How well do first-principles methods describe SbCl3F6 (Cmce)?

Volume: calculated: r2SCAN+rVV10 17.35 Å³/atom | lab: 18.11 Å³/atom (130 K, diffraction)